First-principles data

According to HSE06+D3(BJ), 1T-silicon ditelluride (under uniaxial strain of -1% in the [112̄0] direction) (remark: without LO-TO splitting) has a highest Γ-point phonon frequency of 363 cm^-1.
According to PBEsol, RhGaS (Pmn2₁, #31) (under uniaxial strain of -2% in the [010] direction) (remark: without LO-TO splitting) has a highest Γ-point phonon frequency of 414 cm^-1.
At the HSE06 level, SrTiF₅ (C2/c, #15) (at a pressure of 6 GPa) (remark: without LO-TO splitting) shows a highest Γ-point phonon frequency of 605 cm^-1.
At the MACE-MPA-0 (machine-learned potential) level, CaZnAl6 (P4/mmm) (remark: without LO-TO splitting) shows a highest Γ-point phonon frequency of 365 cm^-1.
Experiment gives SiO2 (P3221) at ambient pressure a highest zone-centre phonon of 1157 cm⁻¹ (1.5 K, infrared reflectivity fit). At the r2SCAN level, low quartz (silica) (at a pressure of 12 GPa) (remark: without LO-TO splitting) shows a highest Γ-point phonon frequency of 1155 cm^-1.
According to optPBE-vdW, MnFe₂Ru (I4/mmm, #139) (remark: without LO-TO splitting) has a highest Γ-point phonon frequency of 220 cm^-1.
At the PET-MAD-S 1.6 (machine-learned potential) level, NaAuTe (P6₃mc, #186) (remark: doubtful; without LO-TO splitting) shows a highest Γ-point phonon frequency of 142 cm^-1.
At the vdW-DF3-opt1 level, Sr₂AuAs (R3̄m, #166) (remark: without LO-TO splitting) shows a highest Γ-point phonon frequency of 152 cm^-1.
At the HISS level, Ni₃Sn (I4/mmm, #139) (remark: without LO-TO splitting) shows a highest Γ-point phonon frequency of 270 cm^-1.
According to MACE-MPA-0 (machine-learned potential), As₂O₂Se (I4/mmm, #139) (remark: without LO-TO splitting) has a highest Γ-point phonon frequency of 472 cm^-1.
According to GFN1-xTB (tight binding), GaAl4PAs4 (Imm2) (remark: without LO-TO splitting) has a highest Γ-point phonon frequency of 408 cm^-1.
At the PBEsol level, Na₂Mg₂PSb (P4mm, #99) (remark: without LO-TO splitting) shows a highest Γ-point phonon frequency of 316 cm^-1.
According to PBEsol, Pb₄S₃Se (P4/mmm, #123) (remark: without LO-TO splitting) has a highest Γ-point phonon frequency of 202 cm^-1.
According to r2SCAN, In₃AlSe₆ (R3, #146) (under biaxial strain of +0.75% in the (0001) plane) (remark: without LO-TO splitting) has a highest Γ-point phonon frequency of 248 cm^-1.
According to PBEsol, HfNi₃ (Pm3̄m, #221) (remark: without LO-TO splitting) has a highest Γ-point phonon frequency of 244 cm^-1.
At the PBEsol level, Rb₂Cd₂F₄BrCl (I4mm, #107) (remark: without LO-TO splitting) shows a highest Γ-point phonon frequency of 413 cm^-1.